## cubic perovskite CsCaF$_3$ (Pm$\bar{3}$m, cubic)
WC results
volume: 18.2 Å³/atom

## cubic ordered ZnTe$_{0.25}$Se$_{0.75}$ (P$\bar{4}$3m, cubic)
PET-OMAD-S (machine-learned potential) results
volume: 23.7 Å³/atom

## frankdicksonite (BaF$_2$), +1.2% strain applied along the [001] axis
WC results
volume: 19.7 Å³/atom
observed: unstrained BaF2 (Fm-3m): volume = 19.86 Å³/atom (diffraction)

## CdO (Fm-3m), +1.6% uniaxial strain along [111]
r2SCAN results
volume: 13.1 Å³/atom
observed: unstrained CdO (Fm-3m): volume = 12.94 Å³/atom (diffraction)

## trigonal SiS$_2$ (P3$_2$21, trigonal)
PBEsol results
volume: 21.0 Å³/atom
observed: SiS2 (I-42d): volume = 21.34 Å³/atom (diffraction)

## rock-salt HfC
PBEsol results
volume: 12.2 Å³/atom

## B3 BeTe
PBEsol results
volume: 22.1 Å³/atom

## rock-salt HfN (Fm$\bar{3}$m, cubic)
r2SCAN results
volume: 11.5 Å³/atom
observed: volume = 11.53 Å³/atom (diffraction)